Simulation summary

compound	space group	system	measured	functional	remark	result
Co$_{2}$Cu$_{5}$Al	Pmm2, no. 25	-	-	MACE-MPA-0 (machine-learned potential)	-	formation energy 0.00 eV/atom
Pd$_{3}$Cu$_{3}$In$_{2}$	Pmmm, no. 47	Ge$_\text{In}$, site fraction 1/8	-	PET-OMAD-S (machine-learned potential)	-	substitution energy 0.17 eV
Ga5AlAs4Sb2	Pmm2	P substituting for Sb (next to 2 Al and 2 Ga), 25% P	-	hybrid DFT (HSE06)	-	calculated widest gap near the Fermi level 1.115 eV; calculated gap between filled and empty levels 1.115 eV
Cs$_{2}$SeF$_{4}$Cl$_{2}$(101) slab	I4/m, no. 87	5.8 Å thick film	-	DFT-PBEsol	-	calculated smallest direct gap 3.201 eV
BaPt$_{2}$Al$_{2}$(100) slab	P4/nmm, no. 129	6.6 Å thick film	-	DFT (r2SCAN)	-	surface energy 0.86 J/m2
BaPt$_{2}$P$_{2}$	I4/mmm, no. 139	neutral P$_\text{Pt}$, 25 atoms per supercell	-	r2SCAN-L	-	density of states within about 0.4 eV of the Fermi level 0.356 states/eV per atom
Sr$_{2}$YAsO$_{6}$	R$\bar{3}$, no. 148	neutral Li$_\text{i}$, 30 atoms per supercell	-	DFT (r2SCAN)	-	net spin moment of the cell 1 μB; largest spin moment on one atom 0.238 μB
lead(II) oxide	Pnma, no. 62	2D sheet, 1L	bulk PbO (P4/nmm): smallest direct gap 2.84 eV (300 K, optical absorption)	hybrid DFT (HSE06)	-	calculated smallest direct gap 3.442 eV
Rb$_{4}$HfTe$_{4}$(110) slab	I$\bar{4}$2m, no. 121	10.5 Å thick film	-	N12	-	calculated smallest direct gap 2.227 eV
Ag$_{3}$PSe$_{4}$	Pmn2$_{1}$, no. 31	-	-	hybrid DFT (HSE06)	-	calculated widest gap near the Fermi level 1.446 eV; calculated gap between filled and empty levels 1.446 eV
purple plague (AuAl$_{2}$)	Fm$\bar{3}$m, no. 225	Pt$_\text{Al}$, site fraction 1/16	-	WC	doubtful: it includes the strain energy of another functional's geometry	substitution energy 0.80 eV
Sr$_{3}$TiO$_{5}$	I4/mcm, no. 140	Rb$_\text{Sr}$ (10-fold site), site fraction 1/12	-	DD-r2SCANH	doubtful: the cells may be in different spin or electronic states, so their differences needn't come from the stated change	calculated widest gap near the Fermi level 3.845 eV
M-type lutetium tantalate	C2/c, no. 15	H$_\text{O}$ (3-fold site), dopant: H, 6.25%	-	AK13	-	net spin moment of the cell 0.999 μB; largest spin moment on one atom 0.762 μB
FeCoAs4	P2/m	neutral Co vacancy, 24-atom cell	-	DFT-PBEsol	-	mean outward shift of the defect site's first shell of neighbours -0.044 Å; largest shift of a host atom 0.113 Å
Mg$_{5}$PbNb$_{2}$Ir$_{8}$	P4/mmm, no. 123	distant pair	-	hybrid DFT (HSE06)	doubtful: the average over energy may be far from the value at the Fermi level itself, and can even change the other way	density of states within about 0.4 eV of the Fermi level 0.250 states/eV per atom
Zr$_{5}$Al$_{3}$N	P6$_{3}$/mcm, no. 193	Ga$_\text{Al}$, site fraction 1/12	-	DFT (r2SCAN)	-	substitution energy -0.49 eV
NbVC(010) slab	C2/m, no. 12	7.5 Å thick film	-	hybrid DFT (HSE06)	-	work function 3.36 eV
Hf3Zr3GaBi2	P-62m	-	-	hybrid DFT (HSE06)	doubtful: it includes the strain energy of another functional's geometry	formation energy -0.51 eV/atom
Au$_{8}$Sn	I4/mmm, no. 139	-	-	r2SCAN+SOC	doubtful: it includes the strain energy of another functional's geometry	formation energy 0.02 eV/atom
CaMgBi	I4/mmm	-	-	DFT-PBEsol	-	lowest optical phonon at the zone centre (negative if imaginary) 52.50 cm⁻¹
Rb$_{2}$MnCu$_{2}$Te$_{4}$	-	slab model of the (110) surface, ~8 Å thick, indexed on the ordered crystal's axes, outermost Te replaced by S	-	SOGGA	-	net magnetic moment 0.33 μB/atom
AgCuAu$_{2}$Sn$_{2}$(001) slab	Immm, no. 71	13.5 Å thick film	-	rev-vdW-DF2	-	calculated band gap 0.00 eV
HfAuIn	P$\bar{6}$m2, no. 187	-	-	DFT-PBEsol	without LO-TO splitting	highest zone-center phonon frequency 191 cm-1
Ti$_{4}$Mo	P$\bar{1}$, no. 2	neutral V$_\text{Ti}$ (next to 4 Mo and 10 Ti), Ti-rich limit, 30-atom supercell	-	PET-MAD-S 1.6 (machine-learned potential)	-	formation energy 0.77 eV